| formula | space group | system | theory | result | measured |
|---|---|---|---|---|---|
| Ba1 O6 Ru1 Sn1 Sr1 | I-4 | - | DFT (PBE) | volume per atom 13.7 Å3/atom | - |
| B1 CsCl(0 0 1) surface | - | 3.4-Å-thick slab | PBEsol+D3(BJ) | specific surface energy 0.20 J m⁻² | - |
| MoP | P-6m2 | (11-20) surface, 11.2 Å film | vdW-DF-C09 | computed bandgap energy 0.00 eV | bulk MoP (P-6m2): band gap 0 eV (a metal, no gap) |
| Mo2 Nb1 S8 W1 | P3m1 | neutral Va<sub>S</sub> center (site 6 of 8), simulation box of 36 atoms | GFN1-xTB (tight binding) | N(E) within ~0.4 eV of E<sub>F</sub> 0.309 states/eV per atom | - |
| BaNi2As2 | C2/m | (001) surface, 7.8 Å film | DFT (PBEsol) | work function Φ 4.11 eV | - |
| Pt1 S2 | P-3m1 | 2D slab, 2 ML | DFT-LDA | valence band maximum below the vacuum level 5.71 eV | - |
| Al1 Ga1 O3(10-11) surface | R-3 | 16.3-Å-thick slab | HSE06@PBE | computed minimum direct band gap 4.329 eV | Al1 Ga1 O3 (alloy, R-3c): band gap 6.45 eV (film, XPS energy-loss onset) |
| face-centered cubic Cd(0 0 1) surface | - | 6.8-Å-thick slab | PBE+D3(BJ)+SOC | work function Φ 3.97 eV | Cd (A3, P63/mmc): work function 4.1 eV |
| α-cristobalite-like CO<sub>2</sub>(1 0 0) surface | - | 4.0-Å-thick slab | DFT-LDA | valence band maximum below the vacuum level 8.11 eV | - |
| monoclinic ZrO<sub>2</sub>(0 1 0) surface | P2<sub>1</sub>/c | 10.5-Å-thick slab | HSE06@PBE | valence band maximum below the vacuum level 4.83 eV | - |
| Cu2NiSn | Cmcm | - | MACE-MPA-0 (machine-learned potential) | bulk modulus B 123 GPa | - |
| wurtzite MgO | P63mc | (10-10) surface, 8.6 Å film | DFT (PBEsol) | valence band maximum below the vacuum level 5.50 eV | MgO (Fm-3m): ionisation energy 6.7 eV (MIES) |
| F1 La1 O1(1 1 0) surface | F-43m | 6.1-Å-thick slab | DFT-LDA | EA 1.23 eV | - |
| C2 Si1 W1 | P3m1 | - | PET-OMat-S (machine-learned potential) | volume per atom 11.7 Å3/atom | - |
| Si3Ge | Cc | (010) surface, 6.7 Å film, hydrogen-capped | PET-OMAD-S (machine-learned potential) | surface formation energy with respect to the bulk and H<sub>2</sub> molecules 0.153 J m⁻² | - |
| Cu | - | (111) film, about 10 Å thick | revPBE | work function Φ 4.68 eV | - |